DFT results

Mo2SeTe3 (Pm, no. 6), +3% uniaxial strain parallel to [100] by HSE06+D3(BJ) → cell volume per atom 22.4 A^3/atom
CsZnTlF4 (I4mm), +2% uniaxial strain along [001] by GGA-PBEsol → cell volume per atom 18.2 A^3/atom
intermetallic Pt2Pd3Cu (P4/mmm, no. 123) by GGA-PBEsol → cell volume per atom 14.2 A^3/atom
BaCaS2 (barium calcium sulfide) (P6_3/mmc, no. 194) by PET-MAD-S 1.6+D3(BJ) (machine-learned potential) → cell volume per atom 27.1 A^3/atom
Bi2O2Se (I4/mmm), +3% biaxial strain in the (100) plane by WC → cell volume per atom 19.0 A^3/atom [experiment: unstrained Bi2O2Se (I4/mmm): volume = 18.49 Å³/atom (diffraction)]
intermetallic Ti3Mo2Al (P4/mmm, no. 123) by PET-OMat-S (machine-learned potential) → cell volume per atom 16.1 A^3/atom
Li2MgCl4 (lithium magnesium chloride) (Cmmm, no. 65) by SevenNet-l3i5 (machine-learned potential) → cell volume per atom 20.2 A^3/atom
TaMo2N (tantalum molybdenum nitride) (C2/m, no. 12) by HSE06 → cell volume per atom 13.3 A^3/atom
CdIn4P4Se (R3m, no. 160) by MACE-MPA-0 (machine-learned potential) → cell volume per atom 27.2 A^3/atom
Li3TaSe2Te2 (Cmm2) by r2SCAN+D3(BJ) → cell volume per atom 31.6 A^3/atom
Ag2InBS4 (I-4, no. 82) by r²SCAN → cell volume per atom 20.2 A^3/atom
ZnCd2C3N6 (C2/m) by r2SCAN+D3(BJ)-ATM → cell volume per atom 12.2 A^3/atom
GaB2As2Sb (P3m1, no. 156) by sX-LDA → cell volume per atom 17.4 A^3/atom
HfO2 (Pa-3) by HISS → cell volume per atom 11.4 A^3/atom [experiment: HfO2 (P21/c): volume = 11.53 Å³/atom (diffraction)]
SnSi3 (tin silicide) (P-3m1, no. 164) by GGA-PBEsol → cell volume per atom 23.3 A^3/atom
ZnHgSn2P3Sb (P1, no. 1) by PET-OMAD-S (machine-learned potential) → cell volume per atom 25.5 A^3/atom
W2GeSi3 (P4mm, no. 99) by HSE06 → cell volume per atom 13.8 A^3/atom
Co3Si (cobalt silicide) (P6_3/mmc, no. 194), ε_biax = +3% in the (10-10) plane by HSE06 → cell volume per atom 10.4 A^3/atom
Au2CdGeS3Se (Cm, no. 8) by optPBE-vdW → cell volume per atom 24.8 A^3/atom
ω-elemental tantalum by HSE03 → cell volume per atom 18.5 A^3/atom [experiment: Ta (P-421m): volume = 18.41 Å³/atom (diffraction)]
Sc3SiO (Pm-3m, no. 221) by r²SCAN → cell volume per atom 15.9 A^3/atom
BiTeF (P3m1), -0.8% uniaxial strain along [11-20] by LDA (remark: doubtful: it relaxed to a cell whose proportions differ from the given one's by over 8%) → cell volume per atom 23.0 A^3/atom
CsBeCl3 (cesium beryllium chloride) (C2/m, no. 12) by r²SCAN → cell volume per atom 28.9 A^3/atom
intermetallic Ti2Co3NiAl6 (I4mm, no. 107), 6 GPa by HISS → cell volume per atom 12.2 A^3/atom
PdSb2 (palladium diantimonide) (Pnnm, no. 58) by SCAN → cell volume per atom 23.4 A^3/atom [experiment: PdSb2 (Pa-3): volume = 22.45 Å³/atom (diffraction)]
intermetallic Mg3VRh4 (P4/mmm, no. 123) by MS1 → cell volume per atom 14.3 A^3/atom
In2Ga2Sb3As (P3m1, no. 156), ε_biax = -3% in the (0001) plane by MS-PBEl → cell volume per atom 29.5 A^3/atom
Sr2MgNSb (P4/mmm) by N12 → cell volume per atom 23.4 A^3/atom
HgSnCl6 (R-3) by r2SCAN+D3(BJ) → cell volume per atom 24.8 A^3/atom
Ag4IClBr2 (I-4, no. 82) by HISS → cell volume per atom 31.3 A^3/atom
matlockite (PbFCl) by HSE06 → cell volume per atom 20.7 A^3/atom [experiment: volume = 20.31 Å³/atom (diffraction)]
intermetallic CuAg8 (I4/mmm, no. 139) by WC → cell volume per atom 16.3 A^3/atom